Simulation summary

Q: What does GGA-PBE give for Zr$_{Hf}$ in HfMoC (space group P3m1) (on 1 of 9 sublattice sites)?
A: The a is 3.137 Å, the unit cell dimension c is 5.009 Å, the average distance from the dopant site to its 3 nearest neighbors is 2.270 Å and the atomic volume change ΔΩ/Ω$_0$ is 0.277 %.

Q: What does PBE+D3(BJ) give for an isolated sheet of ordered GaSe$_{0.5}$S$_{0.5}$ (space group C2/m) (thickness 1 layer)?
A: The mean NN distance is 2.392 Å, the distance between the outermost atomic planes is 4.926 Å, the a is 3.692 Å and the cell parameter along the b axis is 6.384 Å.

Task: estimate the GGA-PBEsol result for the (110) facet of B2 nickel monoaluminide (8.2 Å thick layer).
Answer: work function φ 4.98 eV
Experimentally, it has a work function of 4.81 eV (CsCl structure (B2), (110) face, photoemission low-energy cutoff).

Task: estimate the r2SCAN+rVV10 result for Mn2P2As3Cl3 (space group P31m) (remark: doubtful: it includes the strain energy of another functional's geometry).
Answer: formation energy from the elements -0.55 eV per atom

Task: estimate the GGA-PBE result for the (010) facet of Ta$_3$CN$_2$ (space group Amm2) (4.6 Å thick layer).
Answer: electronic density of states near the Fermi level (within about 0.2 eV) 1.062 states/eV per atom

Q: What does PET-OMat-S (machine-learned potential) give for the (100) facet of RuNiSi$_4$ (space group C2/m) (6.3 Å thick layer)?
A: The specific surface energy is 1.22 J m⁻².

Q: What does GGA-PBEsol give for the (010) facet of ordered Ga$_{0.5}$Al$_{0.5}$As (space group Cm) (8.0 Å thick layer)?
A: The mean NN distance is 2.434 Å, the slab thickness between the outermost nuclei is 6.488 Å and the minimum interatomic distance is 2.413 Å.

Task: estimate the GGA-PBE result for Ni4P2SbAsS4 (space group P1).
Answer: electronic density of states near the Fermi level (within about 0.4 eV) 0.500 states/eV per atom and E$_{mix}$ (ref. Ni$_2$PAsS$_2$ and Ni$_2$PSbS$_2$, both P21) 6.436 meV/atom

Q: What does GGA-PBE give for Co$_8$IrAg$_2$Cu (space group Pm) (remark: doubtful: it includes the strain energy of another functional's geometry)?
A: The E$_{mix}$ (ref. Co$_9$Ag$_2$Cu and Ir$_9$Ag$_2$Cu, both Pm) is -1.921 meV/atom.

Task: estimate the revTPSS result for the (010) facet of ordered Sc$_{0.5}$Ga$_{0.5}$N (space group Pmmn) (4.5 Å thick layer).
Answer: calculated direct gap E$_g$,dir 2.175 eV

Task: estimate the r2SCAN meta-GGA result for the (010) facet of TiRuO$_4$ (space group Cmmm) (6.7 Å thick layer).
Answer: electronic density of states near the Fermi level (within about 0.2 eV) 0.062 states/eV per atom, spin polarisation in the vicinity of the Fermi level -93.63 % and maximum spin magnetic moment on a single atom 1.004 μ_B

Task: estimate the GGA-PBEsol result for Ni$_{Li}$ (6-fold site) in lithium nitride (Li$_3$N) (space group P6/mmm) (on 1 of 24 sublattice sites).
Answer: net μ$_{spin}$ per cell 1.083 μ_B and maximum spin magnetic moment on a single atom 0.735 μ_B

Task: estimate the PET-MAD-S 1.6 (machine-learned potential) result for VW$_2$Ge$_2$Si$_4$ (space group Fmmm).
Answer: shear modulus (VRH average) 155.7 GPa, Hill-averaged Young's modulus 364.2 GPa, ν (Hill average) 0.169, aggregate compressional wave velocity V$_P$ 6.542 km/s, transverse sound velocity v$_t$ of the polycrystalline aggregate 4.128 km/s and Debye temperature Θ$_D$ from the average sound velocity 565.9 K

Q: What does r2SCAN meta-GGA give for the (11-20) facet of ZrWN$_2$ (space group P-6m2) (5.5 Å thick layer)?
A: The work function φ is 3.10 eV.

Q: What does GGA-PBE give for In2ScAlO6 (space group Cm)?
A: The mean Sc–neighbor distance (6 nearest neighbors) is 2.128 Å and the mean Al–neighbor distance (6 nearest neighbors) is 2.018 Å.

Q: What does HSE06+D3(BJ) give for Al$_3$InSb$_2$As$_2$ (space group Cmm2) (remark: doubtful: it includes the strain energy of another functional's geometry)?
A: The E$_{mix}$ (ref. Al$_3$InSb$_4$ and Al$_3$InAs$_4$, both P-43m) is 32.00 meV/atom.